Computed values

compound, space group, case, expt., functional, remark, result
L12 TiRh3, -, uniaxially strained by -3% along [111], -, PBEsol, without LO-TO splitting, top optical phonon 252 cm-1
InGa4Sb5, R3m, at 1.5 GPa, -, r²SCAN, without LO-TO splitting, top optical phonon 230 cm-1
BaB2GeO6, "R-3, rhombohedral", uniaxially strained by -1.5% along [0001], -, r2SCAN+D3(BJ), -, volume 11.5 Å³/atom
titanium telluride TiTe2, "Pbcn, orthorhombic", -, -, PBEsol, -, density of states within about 0.4 eV of the Fermi level 0.619 states/eV per atom; highest zone-centre vibration of the computed cell 286.1 cm⁻¹
Cr3Si-type V3Pt, -, uniaxially strained by +0.75% along [110], unstrained V3Pt (Pm-3n): volume = 13.95 Å³/atom (diffraction), PBEsol, -, volume 13.5 Å³/atom
barium hafnium oxide Ba2HfO4, "Pbam, orthorhombic", -, -, HSE06, without LO-TO splitting, top optical phonon 630 cm-1
calcium hafnium oxide CaHfO3, "Cmcm, orthorhombic", -, -, HISS+SOC, -, volume 12.4 Å³/atom
magnesium rhodium boride MgRh2B2, "I4/mmm, tetragonal", fixed MgCo2B2 cell, -, TM, -, density of states within about 0.2 eV of the Fermi level 0.213 states/eV per atom